FeNi3Si8 (Cmmm)
functional: PBEsol
volume: 12.8 Å³/atom

TlBiS2 (R-3m)
functional: HSE06@PBE
calculated smallest direct gap: 0.885 eV
experimental value: band gap 0.4 eV

VRb₄O₄ (P1̄, No. 2)
functional: r2SCAN
net moment: 0.11 μB/atom

platinum(IV) sulfide, two-dimensional structure, biaxially strained in plane by +2%
functional: PBE+SOC
hole mass (harmonic mean over directions): 0.847 m_e

Re₂YSiC (Cmcm, No. 63)
functional: r2SCAN
density of states within about 0.2 eV of the Fermi level: 0.411 states/eV per atom

InGa3Se3S (P3m1), +2% biaxial strain in the (0001) plane, other dimensions held
functional: MS2
calculated smallest direct gap: 0.788 eV

RuCo (Pm3̄m, No. 221), at the lattice parameters of CoFe
functional: RPBE
density of states within about 0.2 eV of the Fermi level: 1.689 states/eV per atom
mean Fermi velocity: 3.215 10⁵ m/s
spin polarisation near the Fermi level: -48.76 %
largest spin moment on one atom: 1.423 μB

GeSn₅N₈ (Pm, No. 6)
functional: PBEsol
remark: doubtful: the gap is so narrow that the bands may be inverted
hole mass (harmonic mean over directions): 2.131 m_e

WVS2Te2, sheet, on the lattice of WMoS2Te2
functional: r2SCAN
net moment: 0.11 μB/atom

WSTe, two-dimensional structure
functional: HSE06
calculated band gap: 1.74 eV

VNb₃Ta₂N₆ (P3m1, No. 156)
functional: PBEsol
lattice constant a: 2.904 Å
lattice constant c: 16.94 Å
density: 10.41 g/cm³
mean distance to the nearest neighbour: 2.183 Å
shortest distance from N to its first shell of neighbours: 2.112 Å
longest distance from N to its first shell of neighbours: 2.213 Å

yttrium mononitride (P6̄m2, No. 187)
functional: PBEsol
volume: 14.4 Å³/atom
experimental value: YN (Fm-3m): volume 14.50 Å³/atom (diffraction)

AlVO2Se2 (P-6m2), at 2 GPa
functional: PBE+D3(BJ)
lattice constant a: 2.754 Å
lattice constant c: 12.90 Å
density: 5.247 g/cm³
mean distance to the nearest neighbour: 2.355 Å
shortest distance from Al to its first shell of neighbours: 2.754 Å
longest distance from Al to its first shell of neighbours: 3.026 Å

AlGaScN₃ (I4mm, No. 107)
functional: PBE
calculated smallest direct gap: 0.829 eV

BiNbLi₂O₆ (R3, No. 146), (0001) biaxial strain, ε = +1%
functional: PBEsol
energy relative to the unstrained cell: 0.863 meV/atom
mean in-plane stress, positive in tension: 1.605 GPa

PBr3 (P63), +0.5% biaxial strain in the (0001) plane
functional: r2SCAN+D3(BJ)
lattice constant a: 6.681 Å
lattice constant c: 6.932 Å
density: 3.355 g/cm³
mean distance to the nearest neighbour: 2.238 Å
shortest distance from Br to its first shell of neighbours: 2.238 Å
longest distance from Br to its first shell of neighbours: 2.238 Å
experimental value: unstrained PBr3 (Pnma): density 3.47 g/cm³ (from unit cell)

Mo₃NbN₄ (P2/m, No. 10)
functional: PET-OMat-S (machine-learned potential)
lowest optical phonon at the zone centre (negative if imaginary): -118.1 cm⁻¹

PbB₂SnO₆ (R3̄, No. 148)
functional: LAK
volume: 12.3 Å³/atom

zinc-blende SiGe
functional: PBE
shear modulus (Hill average): 55.32 GPa
Young's modulus (Hill average): 133.1 GPa
energy relative to the P3m1 structure: 6.02 meV/atom

GeSiO₄ (Cmmm, No. 65), (001) biaxial strain, ε = +1.6%
functional: GW (G₀W₀@PBE)
calculated smallest direct gap: 4.835 eV

zinc-blende ZnS (F-43m), at 6 GPa
functional: PBE
mean electronic relative permittivity: 5.890
experimental value: ZnS (cubic, F-43m) at ambient pressure: electronic permittivity 5.13

SnGeSSe (Pmc2₁, No. 26)
functional: LDA
volume: 22.3 Å³/atom

SnWS₃Se (P3m1, No. 156)
functional: r2SCAN+rVV10
density of states within about 0.2 eV of the Fermi level: 0.248 states/eV per atom

PtHfS₂Se₂, two-dimensional structure, biaxially strained in plane by +0.8%
functional: SCAN
calculated smallest direct gap: 1.358 eV

HgCdSe₂ (P4̄m2, No. 115)
functional: r2SCAN+D3(BJ)
bulk modulus: 53 GPa

Ge8S2Se3Te3 (Pmm2)
functional: PBE
remark: doubtful
hole mass (harmonic mean over directions): 0.131 m_e

Pd₂CaGe₂ (I4/mmm, No. 139), at the lattice parameters of CaNi₂Ge₂
functional: PBE
density of states within about 0.2 eV of the Fermi level: 0.533 states/eV per atom

Ga₄InAs₂Sb₃ (R3m, No. 160), at the lattice parameters of InGa₄P₂Sb₃
functional: PBEsol
remark: doubtful
density of states within about 0.2 eV of the Fermi level: 0.023 states/eV per atom

Sn₂Si₃ (Imm2, No. 44)
functional: r2SCAN
density of states within about 0.2 eV of the Fermi level: 0.044 states/eV per atom

TaBaO₃ (Pm3̄m, No. 221)
functional: PET-OMat-S (machine-learned potential)
longitudinal speed of sound in a polycrystal: 5.736 km/s
transverse speed of sound in a polycrystal: 3.101 km/s
elastic Debye temperature: 427.0 K

GeSnN₂ (R3̄m, No. 166)
functional: r2SCAN
energy of formation: 0.61 eV/atom

LaAlTa2S8 (Cm), -2% biaxial strain in the (001) plane
functional: HSE06@PBE
calculated band gap: 1.82 eV